[rVV10] C5H10N2O2 (C2/c): computed lowest direct bandgap = 5.233 eV
[r²SCAN] Ba4Ta2O9 (P63/m), +1.2% uniaxial strain along [1-100] (remark: without LO-TO splitting): ω_max(Γ) = 800 cm^-1
[vdW-DF-C09] HgPbBaO2Cl2 (Cm): E_form = -1.79 eV/atom
[r²SCAN] Pb2CGe (R3m): unit-cell edge length a = 4.092 Å, unit-cell edge length c = 20.85 Å, density = 8.221 g cm⁻³, avg. NN distance r_NN = 2.426 Å, minimum first-shell coordination distance d_min of Ge = 2.661 Å, longest Ge bond length in the first coordination shell = 2.772 Å
[HSE06] Hf4NbSe5Te5 (P3m1): computed VBM–CBM gap = 0.00 eV
[HSE06+D3] COTe (R3m), -1% [11-20] uniaxial strain (remark: doubtful: the differences between the cells may be largely numerical noise or rounding; without LO-TO splitting): ω_max(Γ) = 2032 cm^-1
[r²SCAN] A15 V3Ga (Pm-3n), spins alternating (111) planes: density of states within about 0.2 eV of the Fermi energy = 1.149 states/eV per atom
[r²SCAN] Co5Ta (C2/m): bulk modulus B_0 = 206 GPa
[r2SCAN+D3(BJ)] CN6O (Pnma), +0.75% biaxial strain in the (001) plane (remark: doubtful: the pseudopotential, basis or grid may have caused an error): unit-cell edge length a = 5.411 Å, b = 5.549 Å, unit-cell edge length c = 13.80 Å, density = 1.796 g cm⁻³ [expt.: CN6O (Pnma): a = 5.431, b = 5.797, c = 13.8 Å (150 K, diffraction, on the paper's own axes)]
[rVV10] C8H12N4 (P-1), under uniaxial strain of +2.4% in the [001] direction, other dimensions fixed (remark: doubtful): hole effective mass (harmonic mean over directions) = 7.705 m0
[GW (G0W0 from r2SCAN)] antifluorite K2ReCl6 (Fm-3m) (remark: not the ground state): median of the optical transition energies = 11.54 eV
[MACE-MPA-0 (machine-learned potential)] MoTiY2CSi2 (P1): relative energy vs. the Cm ordering with 100% heteroatomic pairs = 6.844 meV per atom
[HSE06+D3(BJ)] C10H20N6NiO8S2 (P-1), at p = 0.5 GPa (remark: doubtful: the cell isn't fully relaxed): computed VBM–CBM gap = 3.65 eV
[MACE-MPA-0 (machine-learned potential)] Be2AlGaSi2As6 (P1): lowest optical-branch frequency at the BZ center (negative for an imaginary mode) = 78.82 cm^-1
[SCAN] RuI3 (P63/mcm): density of states within about 0.2 eV of the Fermi energy = 0.979 states/eV per atom
[MACE-MPA-0 (machine-learned potential)] Fe4MnGa5 (P4/mmm): elastic modulus C11 = 99.48 GPa, elastic modulus C12 = 112.0 GPa, elastic modulus C13 = 106.6 GPa, elastic modulus C33 = 157.3 GPa, elastic modulus C44 = 83.38 GPa
[optPBE-vdW] InPd2Ce (Fm-3m) (remark: doubtful: the cell is unstable against strain in DFT): G_VRH = 7.07 GPa, Hill Young's modulus E_H = 20.69 GPa, elastic modulus C11 = 130.7 GPa, elastic modulus C12 = 73.54 GPa, elastic modulus C44 = 1.23 GPa, Poisson's ratio ν_H in the Hill approximation = 0.463
[PBEsol] GeMgSe2 (Cmc21): computed lowest direct bandgap = 0.264 eV
[MACE-MPA-0 (machine-learned potential)] W8Al (I4/mmm): E_form = 0.03 eV/atom
[r²SCAN] SnGe (C2/m), -1.2% biaxial strain in the (010) plane: mean atomic volume = 22.7 Å³/atom
[PBEsol] Ni2Mg (Pnma): lowest optical-branch frequency at the BZ center (negative for an imaginary mode) = 80.91 cm^-1
[PBEsol] Ag5V (P2/m): E_form = 0.22 eV/atom
[EAM (force field)] Cu8CoTi7 (Pmm2), +1.5% [001] uniaxial strain: mean atomic volume = 14.5 Å³/atom
[r²SCAN] Al2GaB2P5 (R3m): hole effective mass (harmonic mean over directions) = 0.357 m0, median of the optical transition energies = 5.356 eV